Simulation summary

compound & symmetry & system & method & remark & result & expt. \\
\hline
RhZn$_{8}$ & I4/mmm & - & PET-MAD-S 1.6 (machine-learned potential) & doubtful: it relaxed to a cell whose proportions differ from the given one's by over 8% & formation energy from the elements -0.16 eV per atom & - \\
CoPt$_{4}$Ni$_{4}$(1 0 0) slab & I4/mmm & 4.0 Å thick & DFT (r2SCAN) & - & average distance from each atom to its closest neighbor 2.495 Å; extent of the slab's atomic coordinates along the surface normal 2.567 Å; minimum nearest-neighbour distance 2.266 Å & - \\
CoNi(0 0 1) slab & C2/m & 11.3 Å thick & DFT (r2SCAN) & - & net magnetization 1.28 μB/atom & - \\
La$_{2}$Pt$_{3}$AgSi$_{4}$ & P$\bar{4}$m2 & - & DFT (r2SCAN) & - & density of states N(E) averaged over approximately E$_{F}$ ± 0.4 eV 0.406 states/eV per atom & - \\
Zr$_{2}$BN(0 0 1) slab & Cmcm & 9.5 Å thick & DFT (r2SCAN) & - & average distance from each atom to its closest neighbor 2.088 Å; extent of the slab's atomic coordinates along the surface normal 8.153 Å; minimum nearest-neighbour distance 1.753 Å & - \\
MoReS4 & Pm & sheet, 1 layer & rVV10 & - & effective mass of electrons 1.33 m_e & - \\
YNi$_{4}$ZnSn$_{2}$ & R$\bar{3}$m & - & SevenNet-0 (machine-learned potential) & without LO-TO splitting & highest phonon wavenumber at q = 0 (without LO–TO splitting) 220 cm⁻¹ & - \\
FrRbCu$_{2}$Te$_{2}$(0 1 0) slab & Cm & 8.7 Å thick & r2SCAN+rVV10 & - & EA 2.26 eV & - \\
Mg$_{4}$RhAg$_{3}$ & P4/mmm & - & PET-MAD-S 1.6 (machine-learned potential) & - & volume 17.0 A^3/atom & - \\
In$_{4}$Al$_{2}$B$_{2}$Sb$_{5}$As$_{3}$ & Imm2 & - & MACE-MPA-0 (machine-learned potential) & - & volume 27.4 A^3/atom & - \\
PtPdSn4 & P4/mmm & - & HSEsol & - & density of states N(E) averaged over approximately E$_{F}$ ± 0.4 eV 0.304 states/eV per atom & - \\
Mg$_{2}$Y$_{3}$CrS$_{8}$ & R$\bar{3}$m & - & DFT (r2SCAN) & - & unit-cell edge length a 7.757 Å; c 18.71 Å & - \\
Cd$_{2}$HgO$_{3}$(11$\bar{2}$0) slab & R$\bar{3}$m & 6.8 Å thick & hybrid DFT (HSE06) & - & calculated bandgap energy 1.83 eV & - \\
Ca$_{3}$Ni$_{2}$Ga$_{4}$(0 1 0) slab & C2/m & 6.4 Å thick & DFT (LDA) & doubtful: it includes the strain energy of another functional's geometry & γ$_{surf}$ 1.14 J/m2 & - \\
Ag$_{2}$PbMnCl$_{6}$(10$\bar{1}$0) slab & R$\bar{3}$ & 7.7 Å thick & DFT (r2SCAN) & - & EA 3.60 eV & - \\
Sc$_{4}$IrCu$_{2}$Zn & R$\bar{3}$m & - & DFT-PBEsol & - & bulk elastic modulus 109 GPa & - \\
Hf$_{2}$Ni$_{4}$ZnAl & P$\bar{3}$m1 & - & DFT (LDA) & - & density of states N(E) averaged over approximately E$_{F}$ ± 0.4 eV 0.600 states/eV per atom & - \\
Cr3Si-type Nb$_{3}$Pt & - & calcium on the platinum site, substituted fraction x = 1/8 & DFT-PBEsol & - & energy of substitution 4.76 eV & - \\
CaScAuTe$_{3}$(0 0 1) slab & P2$_{1}$/m & 9.6 Å thick & DFT-PBEsol & - & average distance from each atom to its closest neighbor 2.839 Å; extent of the slab's atomic coordinates along the surface normal 7.225 Å; minimum nearest-neighbour distance 2.724 Å & - \\
In4GaAsSb4 & Imm2 & (010) surface, 9.0 Å film & HISS & - & calculated smallest valence-to-conduction band gap at the same k-point 1.239 eV & - \\
SrRhBi & P21/m & - & WC & - & calculated bandgap energy 0.00 eV & - \\
ruthenium dioxide & Pa$\bar{3}$ & - & WC & - & density of states N(E) averaged over approximately E$_{F}$ ± 0.4 eV 0.545 states/eV per atom & - \\
hexagonal C40 titanium disilicide & - & cadmium on the silicon site, x_Cd = 16.7% & DFT (LDA) & - & density of states N(E) averaged over approximately E$_{F}$ ± 0.4 eV 0.675 states/eV per atom & - \\
W4STe7 & Cm & neutral S interstitial, 24-atom cell, from the pure elements & r2SCAN+SOC & doubtful: it includes the strain energy of another functional's geometry & ΔE$_{f}$ 1.64 eV & - \\
Fe$_{3}$Ir & Fm$\bar{3}$m & neutral iron vacancy defect (next to 8 Fe), 32-atom host supercell, Ir-rich regime & DFT (r2SCAN) & - & ΔE$_{f}$ 1.54 eV & - \\
Rb$_{2}$Cu$_{2}$TiS$_{4}$ & P4$_{2}$/mcm & gallium on the titanium site, substituted fraction x = 1/4 & hybrid DFT (HSE06) & - & calculated maximum bandgap in the neighbourhood of the Fermi energy 2.489 eV; calculated E$_{gap}$ (HOMO-LUMO) 0.000 eV; cell spin magnetic moment 1 μ_B; largest single-site spin moment (m$_{max}$) 0.094 μ_B & undoped Rb2Cu2TiS4 (P42/mcm): band gap = 2.19 eV (optical absorption) \\
indium sulfide(1 0 0) slab & Imm2 & 11.8 Å thick & MGGAC & - & valence band maximum below the vacuum level 7.06 eV & - \\
double perovskite Ba$_{2}$YSbO$_{6}$ & - & titanium on the yttrium site, substituted fraction x = 1/4 & hybrid DFT (HSE06) & - & unit-cell edge length a 8.348 Å; average nearest-neighbor distance at the 6-coordinate dopant site 2.123 Å; volumetric strain based on volume per atom -2.334 % & - \\
PdAu$_{14}$In & Amm2 & neutral hydrogen interstitial, supercell of 32 atoms & mBEEF & - & density of states N(E) averaged over approximately E$_{F}$ ± 0.4 eV 0.284 states/eV per atom & - \\
Hf$_{4}$Ir$_{3}$Zn & I4/mmm & neutral hafnium on the zinc site, vs. pure elements, 32 atoms/cell & MACE-MPA-0 (machine-learned potential) & - & ΔE$_{f}$ 0.86 eV & - \\
LaAgSeSO8 & P3m1 & - & DFT (r2SCAN) & doubtful: two programs disagree under PBEsol & hole eff. mass (directional harmonic avg.) 4.969 m_e & - \\
Ag$_{8}$In(1 0 0) slab & I4/mmm & 17.3 Å thick & hybrid DFT (HSE06) & - & calculated bandgap energy 0.00 eV & - \\